DFT results

| Compound | Space group | Case | Theory | Result | experimental value |
|---|---|---|---|---|---|
| C₆H₈N₈S₈ | #12 | at 3 gigapascals | LDA | density of states within about 0.4 eV of the Fermi level 0.120 states/eV per atom | - |
| Nb₂CoBa₃O₉ | #164 | - | GAM | density of states within about 0.4 eV of the Fermi level 0.231 states/eV per atom; spin polarisation near the Fermi level -99.99 %; largest spin moment on one atom 2.625 μB | ordered moment 1.02 μB (for Co, 0.244 K, neutron powder diffraction) |
| ordered Sn₁.₅Si₁.₅C₄ | #160 | - | PBEsol | density of states within about 0.4 eV of the Fermi level 0.055 states/eV per atom | - |
| Cu₂Mn | #11 | - | PBEsol | density of states within about 0.4 eV of the Fermi level 0.458 states/eV per atom; largest spin moment on one atom 3.148 μB | - |
| Ge₃Bi₂Se₆ | #160 | at 2 gigapascals | OFR2 | density of states within about 0.4 eV of the Fermi level 0.201 states/eV per atom | - |
| WV₂CrN₄ | #187 | P-6m2 configuration, 9% heteroatomic pairs | PBEsol | density of states within about 0.4 eV of the Fermi level 0.493 states/eV per atom; energy relative to the P-6m2 order with 18% unlike pairs 11.49 meV/atom | - |
| PdPt₅Te₁₂ | #12 | - | rev-vdW-DF2 | density of states within about 0.4 eV of the Fermi level 0.398 states/eV per atom | - |
| AuNi₂Zn₉ | #123 | - | PBEsol | density of states within about 0.4 eV of the Fermi level 0.307 states/eV per atom | - |
| SnCd₂La₅ | #140 | biaxially strained by -1.2% in the (001) plane | r2SCAN | density of states within about 0.4 eV of the Fermi level 1.197 states/eV per atom; energy relative to the unstrained cell 1.975 meV/atom; mean in-plane stress, positive in tension -0.807 GPa | - |
| NbVO₄ | #35 | ↑↑↓ | LDA | density of states within about 0.4 eV of the Fermi level 0.650 states/eV per atom; spin polarisation near the Fermi level 17.18 %; largest spin moment on one atom 1.125 μB; energy relative to the parallel start 39.24 meV per V atom | - |
| LaNi2B2C | I4/mmm | on the lattice of UNi2B2C | PBEsol+SOC | density of states within about 0.4 eV of the Fermi level 0.443 states/eV per atom | - |
| Ti2SnPtTe8 | P2/m | - | r²SCAN+D3(BJ) | density of states within about 0.4 eV of the Fermi level 0.489 states/eV per atom | - |
| Pt₃TiS₃Te₄Se | #8 | biaxially strained by +0.8% in the (100) plane | LDA | density of states within about 0.4 eV of the Fermi level 0.309 states/eV per atom | - |
| In₂Y₇Se₃ | #12 | biaxially strained by +3% in the (001) plane, cell otherwise fixed | LDA | density of states within about 0.4 eV of the Fermi level 0.924 states/eV per atom | - |
| AgSn2InTe4 | Cmmm | - | PBEsol | density of states within about 0.4 eV of the Fermi level 0.347 states/eV per atom; energy relative to the P2/m order 1.421 meV/atom | - |
| Ni₆HfGe₆ | #191 | biaxially strained by -0.75% in the (0001) plane | PBEsol | density of states within about 0.4 eV of the Fermi level 0.584 states/eV per atom; energy relative to the unstrained cell 1.663 meV/atom; mean in-plane stress, positive in tension -2.516 GPa | - |